Crystal & Space group & System & Method & Calculated smallest direct gap [eV] & measured \\
\hline
LiICl$_{2}$ & R$\bar{3}$m & under 4.5 GPa & HSE06@PBE & 2.772 & - \\
LaTaCl$_{8}$ & P2 & - & HSE03 & 3.004 & - \\
ordered Sr$_{0.5}$Ba$_{0.5}$ZrO$_{3}$ & Pmm2 & - & HSE06@PBE & 5.446 & - \\
LiBS2 & R3m & at 8 GPa & PBE0@PBE & 3.249 & - \\
ZnS (zinc sulphide) & P3m1 & - & PBE0@PBE & 4.155 & ZnS (sphalerite, F-43m): band gap = 3.7 eV (0 K) \\
PbZnSe$_{2}$ & P3m1 & - & HSE06 & 1.966 & - \\
Ce3HfO8 & P4/mmm & - & HSE06 & 3.652 & - \\
ordered ZnS$_{0.8}$Se$_{0.2}$ & I$\bar{4}$m2 & - & PBE & 1.928 & - \\
ordered SnS$_{0.5}$Se$_{1.5}$ & P3m1 & - & LDA & 0.826 & - \\
ordered ZnS$_{0.25}$Se$_{0.25}$Te$_{0.5}$ & Cm & - & HSE06@PBE & 1.260 & - \\
TaMnCoAl & F$\bar{4}$3m & uniaxial strain ε = +0.75% along [110] & r2SCAN & 0.481 & - \\
ordered Ge$_{1.5}$Si$_{1.5}$N$_{4}$ & Imm2 & under uniaxial strain of +2.25% in the [100] direction, other dimensions fixed & PBE0@PBE & 3.793 & - \\
KBaHfBiO$_{6}$ & F$\bar{4}$3m & under 12 GPa & HSE06 & 3.450 & - \\
alpha-silicon nitride & - & -2.4% biaxial strain parallel to (0001) & r2SCAN & 5.823 & unstrained Si3N4 (P31c): optical gap = 5.6 eV (powder, diffuse reflectance edge) \\
PbGeSSe & Pm & +2.4% biaxial strain in the (001) plane, other dimensions held & PBE0 & 1.962 & - \\
hexagonal indium(III) nitride & - & - & HSE06 & 0.710 & band gap = 0.7 eV (approximate) \\
SnS2 & - & sheet, +4% uniaxial strain along a shortest lattice vector, other dimensions held & PBEsol0 & 3.337 & - \\
BiSbSTe$_{2}$ & R3m & +2% biaxial strain parallel to (0001) & PBE0@PBE & 1.142 & - \\
ordered Ga$_{0.6}$Al$_{0.4}$Sb$_{0.4}$As$_{0.6}$ & Imm2 & - & mBJ & 1.123 & - \\
ordered NaTa$_{0.5}$Nb$_{0.5}$O$_{3}$ & Pm & - & PBE & 2.344 & - \\
zincblende gallium antimonide & - & - & HSE06 & 0.264 & band gap = 0.7 eV (ZnS type, 298 K) \\
Au2S & Pn-3m & - & HSE06@PBE & 2.568 & - \\
GeInSb$_{3}$S$_{7}$ & P3m1 & in the unit cell of GeBiSb$_{3}$S$_{7}$ & LDA & 0.543 & - \\
ordered In$_{0.5}$Ga$_{0.5}$N & R3m & -2.4% biaxial strain parallel to (0001) & r2SCAN & 0.402 & In0.5Ga0.5N (alloy, wurtzite, P63mc): band gap = 1.75 eV (film, 295 K, optical absorption) \\